Al1 Ir1 Se3 in R-3 was studied in r2SCAN+rVV10, where its volume per atom equals 20 Å^3/atom. Mo1 Nb3 Ti1 V7 in P3m1 was studied in r2SCAN, where its volume per atom equals 15 Å^3/atom. TaSi2P4 in P63/mmc was studied in r2SCAN+D4, where its volume per atom equals 19 Å^3/atom. Within r2SCAN, Hf2TiO6 in C2/c is found to have a volume per atom of 11 Å^3/atom. Within r2SCAN, orthorhombic-I HfO2 in Pbca is found to have a volume per atom of 11 Å^3/atom. Measurements on it find a volume of 11.04 Å³/atom (diffraction). 4H-InSb in P63mc was studied in r2SCAN+rVV10, where its volume per atom equals 35 Å^3/atom. In the lab, InSb (F-43m) shows a volume of 33.85 Å³/atom (diffraction). ordered CdSe0.25S0.75 in R3m was studied in r2SCAN+rVV10, where its volume per atom equals 26 Å^3/atom. B19 MoIr in Pmma (no spin) was studied in r2SCAN, where its volume per atom equals 15 Å^3/atom. Experimentally, MoIr (Pmma) has a volume of 14.64 Å³/atom (diffraction). Be3 Ta1 in R-3m was studied in r2SCAN, where its volume per atom equals 10 Å^3/atom. Within r2SCAN+rVV10, I1 K3 O2 in P4/mmm is found to have a volume per atom of 27 Å^3/atom. Within r2SCAN, C4 Li1 O1 Zr4 in I4/mmm is found to have a volume per atom of 12 Å^3/atom. Al1 Na1 O2 in Pbca was studied in r2SCAN, where its volume per atom equals 12 Å^3/atom. Al4 Ca1 Rh1 in Pmma was studied in r2SCAN, where its volume per atom equals 18 Å^3/atom. Within r2SCANh, KLiHfO3 in Cmcm is found to have a volume per atom of 14 Å^3/atom. Within r2SCAN, Mn2 Re1 in P63/mmc is found to have a volume per atom of 12 Å^3/atom. Within r2SCAN+U, Mg1 O2 V1 in Fd-3m is found to have a volume per atom of 10 Å^3/atom. Li2 Lu2 N7 Y4 in I4/mmm was studied in r2SCAN, where its volume per atom equals 13 Å^3/atom. Within r2SCAN+rVV10, Ag1 Li1 S4 Sc2 in Imma is found to have a volume per atom of 19 Å^3/atom. Within r2SCAN+rVV10, Mg1 Pb4 S4 Se1 in C2/m is found to have a volume per atom of 25 Å^3/atom. Within r2SCAN, O12 Sr4 Ta3 V1 in Im-3m is found to have a volume per atom of 13 Å^3/atom. I2 Zr1 in P63/mmc was studied in r2SCAN+D4, where its volume per atom equals 31 Å^3/atom. As measured, I2 Zr1 (P21/m) has a volume of 31.61 Å³/atom (diffraction). Within r2SCAN, Na4 Nb1 O4 in I-42m is found to have a volume per atom of 16 Å^3/atom. Within r2SCAN+rVV10, Se3 Si1 Zn1 in Cm is found to have a volume per atom of 23 Å^3/atom. RhBi2 in P-1 was studied in r2SCAN+D4, where its volume per atom equals 26 Å^3/atom. When RhBi2 (P21/c) is measured, the volume is 24.14 Å³/atom (diffraction).